Calculated properties

With DFT-PBEsol, we obtain for Nb5Zn (Cmmm, No. 65) a volume of 17 Å³/atom.
Calculations on MnIrCoGe (F-43m, No. 216) (under 9 GPa) with r2SCAN-L yield a density of states within about 0.2 eV of the Fermi level of 0.253 states/eV per atom, a mean Fermi velocity of 6.088 10⁵ m/s, a spin polarisation near the Fermi level of 97.60 % and a largest spin moment on one atom of 3.372 μB.
Calculations on SiGe3Cl8 (Pm) with r2SCAN+D3(BJ) yield an energy of formation of -1.0 eV/atom.
Calculations on Ag2AlAsS4 (P1, No. 1) (biaxially strained by +2.4% in the (001) plane, cell otherwise fixed) with PET-MAD-S 1.6 (machine-learned potential) yield an energy relative to the unstrained cell of 5.819 meV/atom and a mean in-plane stress, positive in tension of 0.911 GPa.
With DFT-r2SCAN, we obtain for Sc2HfInC (P4/mmm, No. 123) (+1.5% axial strain along [110] at fixed cross-section) a lowest optical phonon at the zone centre (negative if imaginary) of 115.8 cm⁻¹.
Calculations on HfZr5Rh4Cu2 (I4mm, No. 107) (biaxially strained by +1.5% in the (110) plane) with PET-OMat-S (machine-learned potential) yield an energy relative to the unstrained cell of 0.149 meV/atom and a mean in-plane stress, positive in tension of -0.247 GPa.
With PET-OMat-S (machine-learned potential), we obtain for Ca6Ni2PdIn3 (Cmmm, No. 65) (remark: doubtful: it relaxed to a cell whose proportions differ from the given one's by over 8%) a transverse speed of sound in a polycrystal of 2.092 km/s and an elastic Debye temperature of 238.5 K.
With DFT-HSE06, we obtain for Zr5Si (R32) (remark: without LO-TO splitting) a top optical phonon of 318 cm-1.
With DFT-r2SCAN, we obtain for Al4N2PAs (I-42m, No. 121) a volume of 15 Å³/atom.
With DFT-r2SCAN, we obtain for HgZn3Se4 (P-43m, No. 215) an energy of formation of -0.7 eV/atom.
Calculations on CuO (F-43m, No. 216) with MACE-MPA-0 (machine-learned potential) yield a volume of 12 Å³/atom. In the lab, CuO (C2/c) shows a volume of 10.11 Å³/atom (diffraction).
With DFT-PBEsol, we obtain for Ba4Zr3PbO12 (Im-3m) a computed band gap of 2.4 eV.
With rSCAN, we obtain for Nb2W2TiC5 (P3m1, No. 156) a density of states within about 0.2 eV of the Fermi level of 0.455 states/eV per atom.
With DFT-HSE06, we obtain for Li2HgSe (Fm-3m) a volume of 19 Å³/atom.
Calculations on Sr3Ga3Ge2SbO14 (P321, No. 150) (biaxially strained by +3% in the (0001) plane, cell otherwise fixed) with DFT-r2SCAN yield a static permittivity of 14.
Calculations on Zn5SeTe4 (I-4) with Stillinger-Weber (force field) yield a volume of 27 Å³/atom.